DFT results

rev-vdW-DF2 predicts that Janus PtSSe (space group P3m1, no. 156) has a volume of 19.9 Å³ per atom. r2SCAN gives NbW$_{2}$CN$_{2}$ (space group C2, no. 5) a volume of 10.5 Å³ per atom. PBEsol gives GaAlO3 (space group R3c) a volume of 9.1 Å³ per atom. PBEsol predicts that La$_{9}$Pd$_{4}$Pt$_{2}$ (space group P1, no. 1) has a volume of 26.7 Å³ per atom. PET-OMAD-S (machine-learned potential) predicts that Nb2CN (space group P-6m2) has a volume of 11.0 Å³ per atom. SevenNet-l3i5 (machine-learned potential) predicts that LaScNb$_{2}$O$_{8}$ (space group Cm, no. 8) has a volume of 14.1 Å³ per atom. PBEsol gives B$_{2}$AsN (space group Cm, no. 8) a volume of 9.3 Å³ per atom. SevenNet-0 (machine-learned potential) predicts that cadmium selenite (space group Pnma, no. 62) has a volume of 14.4 Å³ per atom. Experimentally, it has a volume of 13.43 Å³/atom (298 K, diffraction). PET-OMAD-S+D3(BJ) (machine-learned potential) gives Sn$_{4}$S$_{6}$TeSe (space group R3m, no. 160) a volume of 23.1 Å³ per atom. r2SCAN predicts that GeSiO$_{4}$ (space group P2$_{1}$, no. 4) has a volume of 15.4 Å³ per atom. PBEsol predicts that MgBe$_{2}$B$_{2}$O$_{6}$ (space group Pnnm, no. 58) has a volume of 7.6 Å³ per atom. PET-OMat-S (machine-learned potential) predicts that Co2GeSi (space group P21) has a volume of 11.7 Å³ per atom. PBE+D3(BJ) gives Bi$_{4}$S$_{3}$Te$_{3}$ (space group C2/m, no. 12) a volume of 30.2 Å³ per atom. PBEsol predicts that Mo$_{2}$Co (space group I4/mcm, no. 140) has a volume of 13.6 Å³ per atom. CHGNet 0.3.0+D3(BJ) (machine-learned potential) predicts that alpha-zirconium nitride iodide (space group Pmmn, no. 59) has a volume of 24.1 Å³ per atom. PET-OMAD-S (machine-learned potential) gives Ca2In2SbAs (space group Pm) a volume of 28.5 Å³ per atom.